Simulation summary

Q: What does PBE give for orthorhombic RhIr (Pmmm, no. 47)?
A: The computed VBM–CBM gap is 0.00 eV.

Q: What does PBE+D3(BJ) give for hexagonal WNbS4 (P-6m2, no. 187) (remark: without LO-TO splitting)?
A: The highest-frequency Γ mode without LO–TO splitting is 420 cm⁻¹.

Q: What does r2SCAN give for WMo2GeSi5 (Cm)?
A: The shortest Ge–neighbor distance in the first coordination shell is 2.621 angstrom and the first-shell Ge bond distance (max.) is 2.664 angstrom.

Q: What does PBE give for rhombohedral ordered InP0.4As0.6 (R3m, no. 160)?
A: The lattice parameter a is 4.311 angstrom, the unit cell dimension c is 52.80 angstrom, the mass per unit volume is 5.046 g/cc and the average nearest-neighbor distance is 2.620 angstrom.

Q: What does rev-vdW-DF2 give for WMoS3Se (P3m1) (+2.25% shear strain between [1-100] and [11-20])?
A: The computed direct band gap is 1.621 eV.

When SrTiO3 (Pm-3m) is measured, the volume is 11.91 Å³/atom (diffraction).
Task: estimate the MACE-MPA-0 (machine-learned potential) result for cubic STO (optimized from Pm-3m input geometry).
Answer: V/N 12.3 Å3/atom

Task: estimate the LDA result for tetragonal Ga2NiRu (P4/mmm, no. 123) (at a pressure of 6 GPa).
Answer: V/N 12.0 Å3/atom

Q: What does PBE+U give for trigonal BaGe2V2O8 (P-3m1, no. 164)?
A: The lattice parameter a is 5.757 angstrom and the unit cell dimension c is 8.336 angstrom.

Task: estimate the PBE+D3(BJ) result for CsCl-type lithium auride (remark: doubtful).
Answer: mean Fermi velocity ⟨v_F⟩ 8.476 10⁵ m/s

Q: What does RPBE give for tetragonal Fe3Mn (P4/mmm, no. 123) (+1% biaxial strain parallel to (110))?
A: The V/N is 11.6 Å3/atom.

Q: What does PBEsol give for orthorhombic ordered Ba0.5Sr0.5RuO3 (Amm2, no. 38) (uniaxial strain ε = +0.5% along [001])?
A: The first-shell Ru bond distance (max.) is 2.045 angstrom and the average transverse strain is -0.119 %.

Q: What does PBEsol give for Y2S2Te (I4/mmm) (at 2 GPa)?
A: The lattice parameter a is 4.344 angstrom, the unit cell dimension c is 13.24 angstrom, the mass per unit volume is 4.911 g/cc, the average nearest-neighbor distance is 2.807 angstrom and the avg. NN distance at the Y site (4 neighbors) is 2.611 angstrom.

Q: What does r2SCAN give for monoclinic Pb2CGe (Cm, no. 8)?
A: The formation energy is 0.88 eV atom⁻¹.

Q: What does PBE give for Co10B4CTe (I422) (-1% biaxial strain in the (001) plane)?
A: The DOS near E_F (about ±0.4 eV) is 0.953 states/eV per atom, the spin polarization P close to the Fermi level is -22.32 %, the max. atomic spin moment m_s is 0.412 μ_B, the E_strain is 2.263 meV/atom and the mean in-plane stress (negative in compression) is -3.700 GPa.

Task: estimate the PBEsol result for tetragonal BiFe2KAs (I4mm, no. 107) (+0.75% biaxial strain parallel to (100)).
Answer: total magnetic moment per atom 0.73 μB per atom

In experiments on CoAl (Pm-3m) at ambient pressure, the melting point is 1628 °C (congruent).
Task: estimate the r2SCAN result for CsCl-type cobalt aluminide (at a pressure of 10 GPa).
Answer: DOS near E_F (about ±0.2 eV) 0.314 states/eV per atom and melting temperature 2765 K